First-principles data

Task: estimate the rev-vdW-DF2 result for Hf$_3$VS$_4$Se$_4$ [P$\bar{3}$m1].
Answer: calculated VBM–CBM gap 0.00 eV

Task: estimate the DFT (PBEsol) result for Rb$_4$CuAgP$_2$ [Cm].
Answer: E$_f$ -0.29 eV/atom

Task: estimate the PET-OMAD-S (machine-learned potential) result for RbBaP [F-43m].
Answer: E$_f$ -0.61 eV/atom

Q: What does MS2 give for InHOSe [P2$_1$/m]?
A: The cell volume per atom is 17.0 A^3/atom.

Q: What does PET-OMat-S (machine-learned potential) give for Fe$_3$Ir [P4/mmm] (+2.4% isotropic strain within the (001) plane)?
A: The strain energy per atom is 10.65 meV atom⁻¹ and the average in-plane stress (tensile positive) is 5.482 GPa.

Task: estimate the rev-vdW-DF2 result for V$_2$SSe$_3$ [Pmm2].
Answer: total magnetic moment per atom 0.30 μB/atom

Q: What does hybrid DFT (HSE06) give for BSe [Fmm2]?
A: The calculated VBM–CBM gap is 2.75 eV.

Task: estimate the SevenNet-0 (machine-learned potential) result for GaAlBP$_3$ [Cm] (remark: without LO-TO splitting).
Answer: highest phonon wavenumber at q = 0 (without LO–TO splitting) 565 cm-1

Q: What does r2SCAN+rVV10 give for TiSnS2Se2 [C2/m] (+1.6% biaxial strain in the (100) plane)?
A: The DOS within ~0.2 eV of E$_F$ is 0.198 states/eV per atom, the strain energy per atom is 4.319 meV atom⁻¹ and the average in-plane stress (tensile positive) is 1.875 GPa.

Q: What does PET-OMat-S (machine-learned potential) give for PbCd$_4$S$_5$ [I4/mmm]?
A: The cell volume per atom is 22.2 A^3/atom.

Q: What does PET-OMat-S (machine-learned potential) give for Hg7Cu [Fmmm]?
A: The E$_f$ is 0.15 eV/atom.

Task: estimate the DFT (r2SCAN) result for NdPd2Ge2 [I4/mmm].
Answer: E$_f$ -0.86 eV/atom

Task: estimate the DFT (r2SCAN) result for AgCu2GaS4 [Pmn21].
Answer: ρ 4.668 g/cm^3, mean nearest-neighbor separation 2.292 Å, unit cell dimension a 7.607 Å, lattice parameter b 6.407 Å, lattice parameter c 6.319 Å and ⟨d⟩ from the Cu site to its 4 NNs 2.266 Å

Q: What does DFT (r2SCAN) give for RuAg$_2$O$_2$F$_4$ [C2/m]?
A: The median photon energy hν for optical transitions is 1.918 eV.

Task: estimate the DFT (PBEsol) result for Pb$_2$CdS$_3$ [I4/mmm] (+1.5% isotropic strain within the (110) plane).
Answer: strain energy per atom 4.188 meV atom⁻¹ and average in-plane stress (tensile positive) 1.896 GPa

Q: What does DFT (PBEsol) give for CrCoPt6 [P4mm] (+2% biaxial strain in the (001) plane)?
A: The cell volume per atom is 14.5 A^3/atom.

Task: estimate the DFT (r2SCAN) result for CuIn$_2$Bi [R3m] (+2.4% isotropic strain within the (0001) plane).
Answer: unit cell dimension a 4.490 Å, lattice parameter c 17.34 Å, ρ 8.262 g/cm^3, mean nearest-neighbor separation 2.764 Å, min. Bi–1NN distance 2.751 Å and distance from Bi to its farthest first-shell neighbor 3.232 Å

Q: What does hybrid DFT (HSE06) give for Ba$_2$PbSi$_2$O$_7$ [I4/mmm] (at a pressure of 10 GPa)?
A: The calculated VBM–CBM gap is 3.65 eV.

Q: What does SevenNet-0+D3(BJ) (machine-learned potential) give for PNO$_2$F$_6$ [C2/m] (at a pressure of 1 GPa)?
A: The cell volume per atom is 11.5 A^3/atom.

Task: estimate the DFT (r2SCAN) result for Ni$_3$AlGe$_2$ [P4/mmm] (at a pressure of 2.5 GPa).
Answer: unit cell dimension a 2.928 Å, lattice parameter c 8.426 Å, ρ 8.006 g/cm^3, mean nearest-neighbor separation 2.491 Å and ⟨d⟩ from the Ge site to its 8 NNs 2.503 Å

Q: What does SCAN0 give for C$_2$HCl$_5$ [Pnma] (+0.8% strain applied along the [001] axis)?
A: The calculated VBM–CBM gap is 7.18 eV.

Q: What does DFT (PBEsol) give for InF3 [R-3c] (-2% biaxial strain in the (0001) plane) (remark: doubtful: the pseudopotential, basis or grid may have caused an error)?
A: The strain energy per atom is 1.350 meV atom⁻¹ and the average in-plane stress (tensile positive) is -0.333 GPa.

In experiments on SrSnO3 (Pnma), the optical gap is 3.88 eV (298 K, direct allowed transition, undoped, UV-visible absorption).
Q: What does DFT (r2SCAN) give for tetragonal SrSnO3 [I4/mcm]?
A: The calculated VBM–CBM gap is 2.51 eV.

Q: What does DFT-LDA give for GeBi2Sb2S7 [P-3m1]?
A: The Hill shear modulus is 33.34 GPa, the VRH Young's modulus is 81.79 GPa, the elastic tensor component C$_{11}$ is 115.3 GPa, the elastic tensor component C$_{12}$ is 31.13 GPa, the elastic tensor component C$_{13}$ is 29.76 GPa and the elastic tensor component C$_{33}$ is 59.30 GPa.

Task: estimate the r2SCAN+rVV10 result for CsRbMgI4 [Cmmm] (remark: doubtful: it includes the strain energy of another functional's geometry).
Answer: E$_f$ -1.73 eV/atom

Task: estimate the DFT (r2SCAN) result for Ni$_6$IrCo [P4/mmm].
Answer: total magnetic moment per atom 0.92 μB/atom

Q: What does optPBE-vdW give for Hg$_3$Zn$_2$S$_5$ [R3m]?
A: The cell volume per atom is 24.5 A^3/atom.

Task: estimate the rev-vdW-DF2 result for VPtSe3Te [Cm] (under biaxial strain of +3% in the (100) plane, other dimensions fixed).
Answer: largest single-site spin moment (m$_{max}$) 1.137 Bohr magnetons, strain energy per atom 15.66 meV atom⁻¹ and average in-plane stress (tensile positive) 3.743 GPa

Q: What does r2SCAN+D3(BJ)-ATM give for CaSiS$_3$ [Pm$\bar{3}$m]?
A: The DOS within ~0.2 eV of E$_F$ is 0.352 states/eV per atom.

Task: estimate the GW (G₀W₀@HSE06) result for Ge3SeTe2 [P-3m1].
Answer: calculated VBM–CBM gap 0.38 eV

Measurements on ScV0.5P0.5O4 (alloy, I41/amd) at ambient pressure find a band gap of 3.46 eV (295 K, diffuse reflectance).
Task: estimate the DD-r2SCANH result for Sc$_2$VPO$_8$ [I$\bar{4}$m2] (at a pressure of 1.5 GPa).
Answer: calculated VBM–CBM gap 5.37 eV

Q: What does DFT (PBEsol) give for Y$_4$Co$_2$Sn$_5$ [C2/m] (+0.5% isotropic strain within the (010) plane)?
A: The DOS within ~0.4 eV of E$_F$ is 0.670 states/eV per atom, the strain energy per atom is 0.550 meV atom⁻¹ and the average in-plane stress (tensile positive) is 0.729 GPa.